Simulation summary

compound & space group & case & theory & remark & result & expt. \\
\hline
Co5Al6 & P-3m1 & - & r²SCAN & - & density 5.62 g/cc; energy relative to competing phases 65 meV per atom; energy of cohesion 4.55 eV/atom; N(EF) 0.45 per eV per atom & - \\
CaTiO3 & R-3c & (10-14)-oriented surface & r²SCAN & - & ionisation energy 6.7 eV & - \\
wurtzite MgTe & - & - & r2SCAN+rVV10 & - & volume per atom 33 Å³ per atom & volume 33.00 Å³/atom (diffraction) \\
Ba2PdSi3 & Fmmm & - & r²SCAN & - & theoretical E_gap 0.0 eV & - \\
Mg2HgF6 & P4_2/mnm & - & HSE & - & theoretical E_gap 4.8 eV & - \\
CsAuCl4 & C2/c & - & HSE & - & theoretical E_gap 3.1 eV & - \\
TiW4 & R-3m & - & r²SCAN & - & ωp,mid/ωp,max (principal values) 1; solar absorptance αs (flat surface) 37 %; light transmittance τv of a layer of thickness 200 nm under daylight illumination 0.00 %; −ε1/ε2 at 555 nm 0.00; R at 555 nm 56 %; polarization contrast in reflectance at 555 nm 1 points & - \\
half-Heusler HfNiSn & F-43m & - & HSE & - & theoretical E_gap 0.5 eV & band gap 0.49 eV (roughly, above 200 K, from the activation of conduction, on a single crystal) \\
spinel CdAl2O4 & - & - & r²SCAN & - & net spin moment 0.0 Bohr magnetons per atom & - \\
Bi2FeO6 & P-1 & - & HSE & - & theoretical smallest valence-to-conduction band separation at the same k-point 2.09 eV & - \\
MgMnO3 ilmenite & - & - & r²SCAN & without scattering by spins & a-axis lattice thermal conductivity at 300 K (r2SCAN, phonon BTE) 22.27 W/(m K); b-axis lattice thermal conductivity at 300 K from the Boltzmann transport equation with r2SCAN 22.27 W/(m K); lattice thermal conductivity along [001] at 300 K obtained by solving the BTE with r2SCAN force constants 17.63 W/(m K); isotopically pure average lattice thermal conductivity at 300 K (r2SCAN, BTE) 20.98 W/(m K); LTC in the direction of easiest heat flow at 300 K from the phonon Boltzmann equation at the r2SCAN level 22.27 W/(m K) & - \\
Ti2FeSi2 & C2/m & wavelength: 633, thickness: 10 & r²SCAN & - & smallest eigenvalue of the plasma frequency tensor 1.87 eV; ωp,mid/ωp,max (principal values) 0.99; R at 633 nm 55 %; −ε1/ε2 at 633 nm 0.00; CIELAB lightness 77; redness (a*) 1 & - \\
Y3C5 & P4/mmm & - & r²SCAN & - & ΔEf -0.4 eV/atom & - \\
Bi(N3)3 & P-1 & - & HSE & - & theoretical smallest valence-to-conduction band separation at the same k-point 3.14 eV & - \\
VPtB & Cmcm & - & r²SCAN & - & density 12.70 g/cc; energy relative to competing phases 38 meV per atom; energy of cohesion 6.18 eV/atom; N(EF) 0.58 per eV per atom & - \\
wurtzite-stannite Cu2HgSiS4 & - & - & r2SCANh & - & high-frequency dielectric constant 7.08; wavenumber of the lowest optical phonon at the Γ point 35 cm⁻¹; top of the phonon spectrum at Γ with the LO–TO correction applied 545 cm⁻¹ & - \\
ordered CdTe0.2S0.8 & I-4 & temperature: 300 & r²SCAN & - & LTC in the direction of easiest heat flow at 300 K from the phonon Boltzmann equation at the r2SCAN level 6.01 W/(m K); isotopically pure average lattice thermal conductivity at 300 K (r2SCAN, BTE) 5.80 W/(m K); four-phonon scattering fraction for heat-carrying modes at 300 K from the Boltzmann transport equation with r2SCAN 20.2 %; phonon MFP at 50% of cumulative κL at 300 K from the Boltzmann transport equation with r2SCAN 189.3 nm; a-axis lattice thermal conductivity at 300 K (r2SCAN, phonon BTE) 6.01 W/(m K); b-axis lattice thermal conductivity at 300 K from the Boltzmann transport equation with r2SCAN 6.01 W/(m K) & - \\
Ho4Ir7Ge6 & Im-3m & - & r²SCAN & - & width of the photon-energy range with indefinite permittivity 0.00 eV; chroma 4; CIELAB lightness 76; redness (a*) -4; color coordinate b* 0.0; smallest eigenvalue of the plasma frequency tensor 2.54 eV & - \\
CaHf4Se8 & R-3m & (01-15)-oriented surface & r²SCAN & - & specific surface energy 0.4 J m-2 & - \\
cubic perovskite SrNiO3 & - & - & r2SCAN+DMFT at 600 K with no U on the anions, paramagnetic & - & first plasmon energy from dynamical mean-field theory, for the best-conducting or mean polarisation 4.67 eV & - \\
Lu3CuGeSe7 & P6_3 & - & r2SCAN+rVV10 & - & net spin moment 0.0 Bohr magnetons per atom & - \\
Co3Al4 & R-3m & (01-12) surface & r²SCAN & - & vacuum work function 4.5 eV & - \\
LaBiMn4O12 & P-31m & - & r2SCAN+U & - & B0 173 GPa & - \\
Sr5Ti5O13 & P-1 & - & r2SCAN, from the optical spectrum & - & ωp,intra 1.38 eV & - \\
CuInSnSe4 & Imma & - & HSE & - & HSE06 fully quasi-harmonic mean linear CTE at 300 K 14.9 ppm/°C; fraction of the positive expansion contribution compensated by NTE modes (mode Grüneisen parameter γi < 0) at 300 K, calculated with HSE06 3 %; thermoelastic relaxation strength ΔTE (HSE06, T = 300 K) 18.40 parts per thousand & - \\
Sc2Al & P63/mmc & (11-24) surface & r²SCAN & - & vacuum work function 3.7 eV & - \\
Nb13Pd3 & Amm2 & - & r²SCAN & - & net spin moment 0.0 Bohr magnetons per atom & - \\
SrIn2O4 & Pnma & - & Boltzmann equation in the hybrid HSE06 & - & off-diagonal fraction κOD/κL at 300 K from phonon Boltzmann transport at the HSE06 level 6.84 %; κ_lat anisotropy (most conductive over least conductive direction) at T = 300 K in HSE06 2.1; lowest principal lattice thermal conductivity κ_lat at T = 300 K with the HSE06 hybrid functional 4.56 W/(m K); HSE06 average phonon linewidth-to-frequency ratio at 300 K 2.2 %; average lattice thermal conductivity at 300 K from the Boltzmann transport equation (HSE06) 6.40 W/(m K) & - \\
Fe5Ga2Si & I4/mmm & - & r2SCAN+DMFT at 600 K with a fixed double counting & - & relative change in resistivity for a tenfold reduction in the assumed scattering rate 8 %; κel (DMFT, PM phase, T = 600 K) 12.4 W/(m K) & - \\
PuRuB4 & Cmmm & - & r²SCAN & - & rigidity modulus 194 GPa; Young's modulus 454 GPa & - \\
HgCd2O3 & C2/m & temperature: 300, mass of: Hg, mass: 30.0 & Boltzmann equation in r2SCAN, with Hg's mass set to 30 & - & κl,avg (300 K, BTE, r2SCAN, mass of one element modified) 6.32 W/(m K); phonon thermal conductivity κph in the highest-κ direction at 300 K, from the Boltzmann equation with r2SCAN and a modified mass for one element 8.25 W/(m K); smallest principal component of the lattice thermal conductivity tensor at 300 K from the Boltzmann transport equation with r²SCAN and a modified mass for one element 4.85 W/(m K); ratio of maximum to minimum directional lattice thermal conductivity at 300 K from the Boltzmann transport equation with r2SCAN and an altered atomic mass for one element 1.70; direction-averaged κL at 300 K without isotope scattering (r2SCAN phonon BTE, modified atomic mass for one element) 6.37 W/(m K); mean fractional linewidth ⟨Γ/ω⟩ at T = 300 K from the phonon BTE (r2SCAN, one element assigned a different mass) 3.98 % & - \\
BaSb2O6 & P-31m & - & r²SCAN & - & theoretical smallest valence-to-conduction band separation at the same k-point 3.93 eV & - \\